First-principles data

When VRu4Ge3 (I4/mmm) is calculated with r2SCAN (remark: doubtful), the spin polarization near EF is 61.59 %.

We ran GLLB-SC on CsSrBi (P4/nmm) (at 3 GPa) and found that its conduction-band effective mass is 0.21 m0.

We ran EAM (force field) on NiPtCu6 (P4/mmm) and found that its wavenumber of the lowest-lying optical phonon at the Brillouin zone centre (negative if imaginary) is 96.76 1/cm.

We ran PBEsol on CsCl-type LaSb (Pm-3m) and found that its atomic volume is 30 Å³ per atom. In experiments on LaSb (Fm-3m), the volume is 33.93 Å³/atom (diffraction).

When Pb5SnSe6 (P-3m1) (+3% uniaxial strain along [0001], other dimensions held) is calculated with SG4, the strain energy is 5.583 meV atom⁻¹ and the uniaxial stress (tension positive) is 2.156 GPa.

When Cs4Au2AsP (Amm2) (-0.8% uniaxial strain along [100]) is calculated with PBEsol, the conduction-band effective mass is 0.37 m0.

When Nb7Ru (I4/mmm) is calculated with PET-OMat-S (machine-learned potential), the atomic volume is 18 Å³ per atom.

When Ba3SrGe2O6 (P-3m1) is calculated with DD-RSH-CAM+SOC, the calculated bandgap energy is 3.9 eV.

We ran HSE06 on In3AlO (Pm-3m) and found that its calculated bandgap energy is 0.0 eV.

When NbCr3C4 (Pm-3m) (-1% biaxial strain in the (001) plane) is calculated with SCAN+rVV10, the calculated bandgap energy is 0.0 eV.

When Hf2ZrCo3 (P4/mmm) is calculated with MACE-MPA-0 (machine-learned potential) (remark: without LO-TO splitting), the ω_max(Γ) is 175 1/cm.

When H5NCl2 (Imm2) (+3.6% shear strain between [010] and [001]) is calculated with rev-vdW-DF2, the conduction-band effective mass is 0.46 m0.

When FeB-type MnB (-0.75% biaxial strain in the (010) plane) is calculated with r2SCAN, the net spin moment is 1.0 Bohr magnetons per atom. When unstrained MnB (Pnma) is measured, the saturation moment per atom is 0.96 μB (0 K).

We ran r²SCAN+D3(BJ) on C7H11NO4 (P21) (at 4 GPa) and found that its unit cell dimension a is 4.269 Å, its unit cell dimension b is 14.25 Å, its unit cell dimension c is 5.178 Å, its density ρ is 1.837 g cm⁻³, its average nearest-neighbour interatomic distance is 1.084 Å and its distance from nitrogen to the closest atom in its first coordination shell is 1.328 Å.

We ran rev-vdW-DF2 on BaNiPdP4 (I-4m2) (-1% uniaxial strain along [100]) and found that its density of states within about 0.2 eV of the Fermi energy is 0.361 states/eV per atom.

We ran PET-OMAD-S (machine-learned potential) on CaSn2S3 (I4/mmm) and found that its wavenumber of the lowest-lying optical phonon at the Brillouin zone centre (negative if imaginary) is 48.04 1/cm.